YRe2SiC [Cmcm], shear strain of +1.5% between the [001] and [010] directions
functional: DFT-PBEsol
mean nearest-neighbour distance: 2.194 angstrom
minimum first-shell distance around Re: 1.922 angstrom
maximum distance from Re to its first-shell neighbors: 1.959 angstrom

monoclinic Ga2S3
functional: DFT-PBE
atomic volume: 22.9 Å3/atom
experimental value: volume = 21.34 Å³/atom (294 K, diffraction)

fcc Rh
functional: DFT-PBE
density of states N(E) averaged over approximately EF ± 0.2 eV: 1.363 states/eV per atom
⟨vF⟩: 5.887 10⁵ m/s
polycrystalline shear modulus in the Voigt-Reuss-Hill approximation: 153.9 GPa
VRH Young's modulus: 385.3 GPa
elastic constant C11: 412.9 GPa
elastic constant C12: 181.2 GPa
experimental value: shear modulus = 153 GPa, Young's modulus = 379 GPa (293 K, low reliability), C11 = 413 GPa (fcc, 300 K), C12 = 194 GPa (fcc, 300 K)

TiTaO4 [I-4m2]
functional: PW91
density of states N(E) averaged over approximately EF ± 0.2 eV: 0.681 states/eV per atom
near-EF spin polarization: 89.59 %
maximum atom-resolved spin moment: 0.669 μ_B